Computed values

compound	symmetry	system	theory	remark	result	experiment
rhombohedral Ca₄Pd₂Au (0001) surface	R3̄m	thickness t = 8.1 Å	HSE	-	electronic density of states near the Fermi level (within about 0.2 eV) 0.571 states/eV per atom	-
hexagonal Pd₃Ni₇	P6̄m2	-	PET-OMat-S (machine-learned potential)	-	enthalpy of formation 0.10 eV/atom	-
trigonal RhAuSn₂ (101̄0) surface	P3̄m1	thickness t = 10.8 Å	HSE	-	calculated band gap 0.00 eV	-
monoclinic ordered AlP₀.₅As₀.₅	C2	neutral Vac_Al defect (next to 2 As and 2 P), relative to the pure elements, supercell of 36 atoms	HSE	doubtful: it includes the strain energy of another functional's geometry	ΔEf 4.48 eV	-
MoAl5	R-3c	In substituting for Mo, 1 in 8	GGA-PBEsol	-	ΔE_sub 3.59 eV	-
triclinic ordered PbS₀.₆₂₅Se₀.₃₇₅	P1̄	neutral Seᵢ defect, 32-site supercell	r²SCAN	-	displacement d_max of the most displaced host atom 1.137 Å	-
monoclinic TeAsI	P2₁/m	-	r2SCAN+D3(BJ)	-	atomic volume 32.9 Å³ per atom	-
Mn2Pd4InSn	R-3m	neutral In vacancy, 32-atom cell	GGA-PBEsol	-	electronic density of states near the Fermi level (within about 0.4 eV) 0.507 states/eV per atom; spin polarization near the Fermi level -15.64 %; highest spin magnetic moment among all atomic sites 4.045 μ_B	-
tetragonal ordered In₀.₂Al₀.₈N	I4̄	-	PET-OMat-S (machine-learned potential)	-	atomic volume 11.6 Å³ per atom	-
tetragonal Ca₄BiTe₂Br	I4/mmm	-	HSE	-	calculated widest gap in the density of states around EF 1.822 eV; calculated highest occupied to lowest unoccupied eigenvalue gap 1.822 eV	-
monoclinic Mg₅In₂Ga	C2/m	neutral Vac_Ga defect, 32-site supercell	r2SCAN+SOC	-	electronic density of states near the Fermi level (within about 0.4 eV) 0.372 states/eV per atom	-
CrAl₄	-	thin film exposing the (101) face, film thickness ca. 12 Å, Miller indices {215} in the underlying tetragonal lattice, Au substitution at the outermost Al positions	HSE	doubtful	work function φ 4.48 eV	-
cubic arsenic monoselenide	Fm3̄m	-	r²SCAN	-	atomic volume 21.4 Å³ per atom	AsSe (P21/c): volume 26.65 Å³/atom (diffraction)
BaO6Cl2	Fdd2	F substituting for O (site 2 of 3), 1 in 24	DFT-LDA	doubtful: it includes the strain energy of another functional's geometry	ΔE_sub -0.92 eV	-
InNiGe	F-43m	(110) surface, 4.2 Å film	PET-OMat-S (machine-learned potential)	-	surface energy γ 0.79 J m⁻²	-
monoclinic Co₆NiAgCu₄	Cm	-	BLYP	-	net spin moment 0.86 μB per atom	-
TaWMoCo9	R3m	Nb substituting for Ta, 1 in 4	GGA-PBEsol	-	electronic density of states near the Fermi level (within about 0.4 eV) 0.917 states/eV per atom	-
orthorhombic YWO₄ (010) surface	Cmmm	thickness t = 10.3 Å	r²SCAN	-	mean NN distance 1.994 Å; film thickness t from the outermost nuclear positions 9.341 Å; minimum interatomic distance 1.889 Å	-
orthorhombic SrLaAgS₂Te	Cmcm	neutral S_Ag defect, 36-site supercell	GGA-PBEsol	doubtful	net spin magnetic moment per cell 0.330 μ_B; highest spin magnetic moment among all atomic sites 0.064 μ_B	-
tetragonal NbZnGa	P4/nmm	-	v2-sregTM	-	electronic density of states near the Fermi level (within about 0.2 eV) 0.228 states/eV per atom	-
tetragonal BaPdP (100) surface	I4₁md	thickness t = 8.7 Å	HSE	-	calculated band gap 0.00 eV	-
orthorhombic ordered CdS₀.₅Te₀.₅ (010) surface	Pmc2₁	thickness t = 22.5 Å	DFT-LDA	-	ionization potential (IP) 5.43 eV	-
tetragonal MgAg₁₂Sn₃	P4/mmm	neutral Mg_Ag defect (site 2 of 5), 32-site supercell	GGA-PBEsol	-	electronic density of states near the Fermi level (within about 0.4 eV) 0.291 states/eV per atom	-
germanium phosphide	-	ultrathin sheet	N12	-	CBM depth below vacuum 4.23 eV	-